DFT results

- Cd3Mg3S5Se (space group P3m1): PET-OMAD-S (machine-learned potential) shear modulus (Hill average) 40.28 GPa, Young's modulus (Hill average) 102.7 GPa, elastic constant C11 128.7 GPa, elastic constant C12 47.20 GPa, elastic constant C13 51.09 GPa, elastic constant C33 128.4 GPa
- WS2 (space group P63/mmc), +3.6% biaxial strain in the (0001) plane: vdW-DF-cx (remark: without LO-TO splitting) highest zone-center phonon frequency 416 cm-1; vs experiment: WS2 (P63/mmc): highest zone-centre phonon 438 cm⁻¹ (at 300 K, by infrared reflectance, on a pressed pellet)
- cubic Ge2In2O7: PET-MAD-S 1.6 (machine-learned potential) volume 10.5 Å³/atom; vs experiment: Ge2In2O7 (C2/m): volume 12.54 Å³/atom (diffraction)
- TiPdPt2Si3Ge (space group Pm), -0.75% uniaxial strain along [001]: DFT-PBEsol lattice constant a 5.590 Å, lattice constant b 3.572 Å, lattice constant c 6.142 Å, density 9.498 g/cm³, mean distance to the nearest neighbour 2.453 Å, shortest distance from Pd to its first shell of neighbours 2.420 Å
- cadmium tin oxide (CdSn3O4) (space group Pmm2): PBE+D3(BJ) (remark: doubtful) density of states within about 0.2 eV of the Fermi level 0.069 states/eV per atom
- scandium sodium fluoride (ScNaF4) (space group R-3m): HSEsol theoretical band gap 8.53 eV
- beta-AlNi: DFT (LDA) elastic constant C44 134.3 GPa, Poisson's ratio (Hill average) 0.300, longitudinal speed of sound in a polycrystal 6.822 km/s, transverse speed of sound in a polycrystal 3.647 km/s, elastic Debye temperature 539.4 K; vs experiment: C44 116.8 GPa (single crystal), Poisson's ratio 0.313 (298 K)
- Br4NaSb, two-dimensional crystal, on the lattice of AgSbBr4: DFT (LDA) electron affinity 4.88 eV
- BiPTe2 (space group P3m1), on the lattice of BiAsTe2: MACE-MPA-0+D3(BJ) (machine-learned potential) elastic constant C44 18.14 GPa, Poisson's ratio (Hill average) 0.320
- Bi2GeTe4, two-dimensional crystal, +1% uniaxial strain along a shortest lattice vector: SCAN hole mass (harmonic mean over directions) 0.487 m_e
- Ti-Cu-Al compound Ti3Cu2Al2 (space group I4mm), -4.5% biaxial strain in the (001) plane, other dimensions held: DFT-PBEsol density of states within about 0.2 eV of the Fermi level 0.665 states/eV per atom, energy relative to the unstrained cell 56.09 meV/atom, mean in-plane stress, positive in tension -14.88 GPa
- niobium nitride (Nb5N6) (space group P63/mcm), +3.6% uniaxial strain along [11-20]: DFT-PBE (remark: doubtful) density of states within about 0.4 eV of the Fermi level 0.289 states/eV per atom
- tetragonal O3W (space group P4/nmm): WC theoretical band gap 0.59 eV; vs experiment: O3W (monoclinic, P21/c): band gap 2.8 eV
- vanadium tungsten silicide (VW3Si4) (space group Pmm2): PET-OMAD-S (machine-learned potential) bulk modulus 204 GPa
- erbium iron carbide (ErFe4C4) (space group P42/nmc): DFT-PBE volume 9.0 Å³/atom
- Ge2Hf2IP (space group P4mm): DFT-PBE density 8.840 g/cm³, mean distance to the nearest neighbour 2.738 Å, lattice constant a 3.678 Å, lattice constant c 9.166 Å, mean distance from the Ge site to its 8 nearest neighbours 2.718 Å
- lanthanum yttrium aluminum oxide (LaYAl2O6) (space group P-3m1): DFT-PBE formation energy -3.16 eV/atom
- zinc telluride (ZnTe) (space group F-43m): PET-OMAD-S (machine-learned potential) bulk modulus 49 GPa; vs experiment: bulk modulus 51 GPa (zincblende)
- titanium platinum nickel silicide (Ti2PtNiSi4) (space group Pm), -1% biaxial strain in the (001) plane: PET-OMat-S (machine-learned potential) volume 14.7 Å³/atom
- AsIn3NP (space group P3m1): DFT (LDA) density of states within about 0.2 eV of the Fermi level 0.127 states/eV per atom
- CuSbSe2O8 (space group Pm): MACE-MPA-0 (machine-learned potential) (remark: without LO-TO splitting) highest zone-center phonon frequency 779 cm-1
- BiPF10 (space group P-1): PBE+D3 volume 15.1 Å³/atom
- Ru-Ni-Al compound RuNiAl2 (space group P4/mmm), -1.5% uniaxial strain along [100], other dimensions held: DFT-PBE density of states within about 0.2 eV of the Fermi level 0.344 states/eV per atom, mean Fermi velocity 5.360 10⁵ m/s
- CdSnGe2O4 (space group Cm): rev-vdW-DF2 formation energy -1.20 eV/atom